Simulation summary

compound	space group	case	method	calculated band gap [eV]	measured
Sc6Zn7	R-3m, #166	-	r2SCAN	0.00	-
In2B2NAs3	Amm2, #38	at 3 GPa	HSEsol	0.00	-
Ag6SeO6	R-3	on the lattice of Ag6TeO6	HSE06	0.80	-
Ga2Al5Sb7	R3m	+2% biaxial strain in the (0001) plane, other dimensions held	HSE06	0.94	-
chalcopyrite silver aluminum sulfide	I-42d, #122	+2% biaxial strain in the (100) plane	SCAN	2.35	unstrained AgAlS2 (I-42d): band gap = 3.19 eV (single crystal, 300 K, thermoreflectance)
HfTa2VC3	R3m, #160	-	BEEF-vdW	0.00	-
Mg2Hg2S3Te	R3m, #160	-	HSE06	0.68	-
cadmium diarsenide (CdAs2)	Pna21, #33	-	HSE06	1.60	CdAs2 (I4122): band gap = 0.99 eV (300 K, optical absorption)
PdPt3In4	Im-3m	-	HSE06	0.00	-
Mg2Hg6S5Se3	P3m1, #156	-1.2% biaxial strain in the (11-20) plane	HSE06	0.38	-
Hf2PtGe	P21/m, #11	+1.5% biaxial strain in the (001) plane	HSE06	0.00	-
CuBi3O6	P2/m, #10	-	mBJ	1.09	-
Y3GeN	Pm-3m, #221	-	HSE06	0.00	-
CsZnP	P-6m2, #187	-1.6% uniaxial strain along [1-100]	r²SCAN+D3(BJ)	0.98	-
MnFeIr2Co2In2	P-4m2, #115	P-4m2 order with 33% unlike pairs	vdW-DF2	0.00	-
BaAg2GeSSe3	Cm, #8	-2.25% uniaxial strain along [100]	HSE06	1.06	-